crystal; symmetry; case; method; remark; volume [Å³ per atom]; lab value
SrCa3Ir2Ag2N2; Fmmm; -; vdW-DF2; -; 21.5; -
UWN4; P4/mmm, tetragonal; -; HSE12; -; 10.6; -
K2NaZnF6; I4/m, tetragonal; -; MS0; -; 14.3; -
ordered Mg0.125Zn0.875S; I-42m, tetragonal; -; PET-OMat-S+D3(BJ) (machine-learned potential); -; 19.8; -
Pt2Al3; P6_3/mmc, hexagonal; -; DFT (LDA); -; 16.7; -
InS; Pnnm, orthorhombic; uniaxially strained by +1.5% along [100]; DFT-PBEsol; doubtful: it relaxed to a cell whose proportions differ from the given one's by over 8%; 23.1; unstrained InS (Pnnm): volume 23.29 Å³/atom (diffraction)
CaPb2; R-3m, rhombohedral; -; LAK; -; 36.7; -
MgGeAl2In2Se8; Cm, monoclinic; -; DFT-PBEsol; -; 24.1; -
Ca2PbCl6; P-31m, trigonal; (0001) in-plane biaxial strain of -0.75%; HSE06+D3; -; 29.7; -
Ag2ScAlS2Te2; C2, monoclinic; -; DFT-PBEsol; -; 26.0; -
HfRu3C; Pm-3m, cubic; (110) in-plane biaxial strain of -0.8%; SevenNet-l3i5 (machine-learned potential); -; 13.5; -
SrMoO4; I4/mcm, tetragonal; -; PET-OMat-S (machine-learned potential); -; 15.2; SrMoO4 (I41/a): volume 14.55 Å³/atom (diffraction)
CO2; P42/mnm; -; rev-vdW-DF2; -; 14.2; CO2 (Pa-3): volume 14.82 Å³/atom (150 K, diffraction)
Hf4MoIr3; I4/mmm, tetragonal; -; DFT-PBEsol; -; 17.1; -
AgCu; P2_1/m, monoclinic; uniaxially strained by +1.5% along [001]; EAM (force field); -; 14.6; -
In3Ga4BSb8; P3m1, trigonal; uniaxially strained by -1.2% along [11-20]; PET-MAD-S 1.6 (machine-learned potential); -; 29.6; -
Ta2Ni2Zn3; C2/m, monoclinic; -; DFT-PBEsol; -; 13.7; -
KCu2PO4; I-42m; -; MACE-MPA-0 (machine-learned potential); -; 12.6; -
MnTiF6; P-1, triclinic; -; PET-OMat-S (machine-learned potential); -; 15.7; -
Au; I4/mmm, tetragonal; -; SevenNet-l3i5 (machine-learned potential); -; 18.5; Au (Fm-3m): volume 16.88 Å³/atom (293 K, diffraction)
Zr2CrWTa4C8; P-1, triclinic; (001) in-plane biaxial strain of -3%; MACE-MPA-0 (machine-learned potential); -; 10.8; -
Ca6Cd2N; Fm-3m; -1% biaxial strain in the (111) plane; DFT-PBEsol; -; 27.2; -
TaRu4Au; F-43m, cubic; -; DFT-r2SCAN; -; 15.3; -
NbS; P-6m2, hexagonal; (10-10) in-plane biaxial strain of +1%; r2SCAN+rVV10+SOC; -; 15.7; unstrained NbS (P-6m2): volume 15.55 Å³/atom (diffraction)